{"formula": "CaMgSbH", "sg": "No. 129", "xc": "LDA+SOC", "calculated band gap [eV]": 0.0}
{"formula": "SrBrI", "sg": "No. 12", "xc": "HSE06 hybrid DFT", "calculated band gap [eV]": 5.0, "measured": "SrBrI (Pnma): optical gap = 5.7 eV (78 K)"}
{"formula": "LiCd2InTe2Se2", "sg": "No. 42", "xc": "r2SCAN meta-GGA", "formation energy [eV/atom]": -0.8}
{"formula": "ordered In0.25Al0.75N", "sg": "No. 38", "case": "-2.4% strain along the [100] axis, no transverse cell relaxation", "xc": "B1WC", "calculated band gap [eV]": 3.1}
{"formula": "CuSnAsTe", "sg": "No. 160", "xc": "r2SCAN meta-GGA", "density of states within about 0.2 eV of the Fermi level [states/eV per atom]": 0.192, "mean Fermi velocity [10⁵ m/s]": 4.320}
{"formula": "SrPbCdO2Br2", "sg": "No. 8", "xc": "GGA-PBEsol", "volume [Å³/atom]": 23}
{"formula": "Hg2Zn3SSe4", "sg": "R3m", "case": "+2.4% biaxial strain in the (11-20) plane", "xc": "GGA-PBEsol", "volume [Å³/atom]": 25}
{"formula": "lead orthogermanate", "sg": "No. 1", "xc": "r2SCAN meta-GGA", "mean electron effective mass [m_e]": 0.80}
{"formula": "NbMoSi4", "sg": "No. 123", "xc": "HSE06 hybrid DFT", "elastic constant C33 [GPa]": 484.9, "elastic constant C44 [GPa]": 215.3, "Poisson's ratio (Hill average)": 0.169, "longitudinal speed of sound in a polycrystal [km/s]": 8.567, "transverse speed of sound in a polycrystal [km/s]": 5.409, "elastic Debye temperature [K]": 737.7}
{"formula": "Al2BP2As", "sg": "P3m1", "case": "-0.5% biaxial strain in the (0001) plane", "xc": "DFT-LDA", "volume [Å³/atom]": 18}
{"formula": "NaMoCl6", "sg": "No. 148", "case": "+2% [0001] uniaxial strain", "xc": "r2SCAN meta-GGA", "lowest optical phonon at the zone centre (negative if imaginary) [cm⁻¹]": -375.8}
{"formula": "NbPt2", "sg": "Immm", "case": "+2% uniaxial strain along [010]", "xc": "HSE06 hybrid DFT", "density of states within about 0.2 eV of the Fermi level [states/eV per atom]": 0.417, "mean Fermi velocity [10⁵ m/s]": 7.952, "energy relative to the unstrained cell [meV/atom]": 4.050, "uniaxial stress, positive in tension [GPa]": 4.473}
{"formula": "GaAl3As2Bi2", "sg": "Cm", "xc": "PBEsol+D3(BJ)", "formation energy [eV/atom]": 0.0}
{"formula": "ordered In0.25Ga0.75Sb", "sg": "No. 160", "xc": "GGA-PBEsol", "remark": "without LO-TO splitting", "highest zone-center phonon frequency [cm-1]": 213}
{"formula": "zinc blende Sn0.5Ge0.5", "xc": "GFN1-xTB (tight binding)", "volume [Å³/atom]": 28}
{"formula": "W2CuAl", "sg": "Pmmm", "xc": "GGA-PBEsol", "density of states within about 0.2 eV of the Fermi level [states/eV per atom]": 0.473, "Drude plasma energy (mean over directions) [eV]": 5.643, "resistivity times mean free path, ρλ (mean over directions) [10⁻¹⁶ Ω m²]": 9.892}
{"formula": "Hf2Ta2CN3", "sg": "No. 99", "case": "at the lattice parameters of Hf2Zr2CN3", "xc": "HSE06 hybrid DFT", "calculated band gap [eV]": 0.0}
{"formula": "SrFeCoP2", "sg": "No. 119", "xc": "HSE06 hybrid DFT", "bulk modulus [GPa]": 104}
{"formula": "Sr5Sb2OTe", "sg": "No. 123", "case": "at the lattice parameters of Ba5Sb2OTe", "xc": "HSE06 hybrid DFT", "remark": "without LO-TO splitting", "highest zone-center phonon frequency [cm-1]": 232}
{"formula": "ZrO2", "sg": "Pca21", "xc": "r2SCAN+D3(BJ)-ATM", "mean electronic relative permittivity": 5.038, "long-wavelength refractive index (mean over directions)": 2.245, "measured": "ZrO2 (phase not stated): electronic permittivity = 4.8 (from refractive index squared), refractive index = 2.2 (at 633 nm)"}
{"formula": "CdAl4P4S", "sg": "No. 160", "xc": "MACE-MPA-0 (machine-learned potential)", "shear modulus (Hill average) [GPa]": 34.42, "Young's modulus (Hill average) [GPa]": 91.02, "elastic constant C11 [GPa]": 145.3, "elastic constant C12 [GPa]": 60.62, "elastic constant C13 [GPa]": 51.02, "elastic constant C33 [GPa]": 152.1}
{"formula": "CSi2", "sg": "No. 12", "xc": "PET-OMAD-S (machine-learned potential)", "volume [Å³/atom]": 13}
{"formula": "Hf4ZnSnC2", "sg": "P-6m2", "xc": "vdW-DF3-opt2", "density of states within about 0.2 eV of the Fermi level [states/eV per atom]": 0.461}
{"formula": "HfV4W", "sg": "No. 216", "xc": "r2SCAN meta-GGA", "remark": "doubtful", "phonon-limited resistivity at 300 K [μΩ cm]": 160}
{"formula": "Ag2CuAsSe4", "sg": "No. 82", "xc": "GGA-PBEsol", "remark": "without LO-TO splitting", "highest zone-center phonon frequency [cm-1]": 237}
{"formula": "cinnabar-type mercury monoxide", "xc": "rev-vdW-DF2", "remark": "doubtful: two programs disagree under rev-vdW-DF2", "volume [Å³/atom]": 17, "measured": "HgO (Imm2): volume = 16.13 Å³/atom (diffraction)"}
{"formula": "Ti4NiCu3", "sg": "P4mm", "xc": "HSE06 hybrid DFT", "bulk modulus [GPa]": 146}
{"formula": "MoNi5", "sg": "No. 65", "xc": "HSE06 hybrid DFT", "remark": "without LO-TO splitting", "highest zone-center phonon frequency [cm-1]": 275}
{"formula": "LuHf3Pd4", "sg": "Cm", "xc": "GGA-PBEsol", "density of states within about 0.4 eV of the Fermi level [states/eV per atom]": 0.681, "energy of mixing from LuPd and HfPd in the Cmcm structure [meV/atom]": 11.71}
{"formula": "MgLa2Y", "sg": "P4mm", "case": "+1.6% biaxial strain in the (001) plane, other dimensions held", "xc": "DFT-LDA", "density of states within about 0.2 eV of the Fermi level [states/eV per atom]": 1.237, "mean Fermi velocity [10⁵ m/s]": 2.887, "energy relative to the unstrained cell [meV/atom]": 3.157, "mean in-plane stress, positive in tension [GPa]": 1.167}
{"formula": "AlBNAs", "sg": "No. 160", "case": "(11-20) biaxial strain, ε = -3%", "xc": "r2SCAN meta-GGA", "calculated smallest direct gap [eV]": 1.131}
{"formula": "ScZr4In", "sg": "No. 65", "xc": "PET-MAD-S 1.6 (machine-learned potential)", "formation energy [eV/atom]": -0.2}